Sn3Si [I-42d] was studied in HSE06, where its V/N equals 24 Å^3/atom.

Within r2SCAN, In3Mg2 [R-3m] is found to have a V/N of 24 Å^3/atom.

Ni4CoSr [P-6m2] was studied in PBEsol, where its V/N equals 14 Å^3/atom.

Within OFR2, Al2Co4NbTa [P4/mmm] is found to have a V/N of 13 Å^3/atom.

Within MACE-MPA-0 (machine-learned potential), TiZr3O8 [P-43m] is found to have a V/N of 11 Å^3/atom.

Measurements on La2O3 (Ia-3) find a volume of 18.62 Å³/atom (diffraction). cubic La2O3 was studied in PBEsol, where its V/N equals 18 Å^3/atom.

Within PBEsol, Ni4Ir3RuGe4 [P3m1] is found to have a V/N of 13 Å^3/atom.

As measured, unstrained SnCuNi2 (Fm-3m) has a volume of 13.05 Å³/atom (diffraction). L21 SnCuNi2 (uniaxial [001] strain of +1.5%) was studied in PBEsol, where its V/N equals 13 Å^3/atom.

Within PBEsol, WTa2O8 [Cm] is found to have a V/N of 14 Å^3/atom.

Within HSE06, In7PBi4Sb2 [R3m] is found to have a V/N of 35 Å^3/atom.

Within MACE-MPA-0 (machine-learned potential), AlRh3Gd2 [R-3m] (pressure: 7.5 GPa) is found to have a V/N of 17 Å^3/atom.

CrSnInCl6 [P3] was studied in rVV10, where its V/N equals 25 Å^3/atom.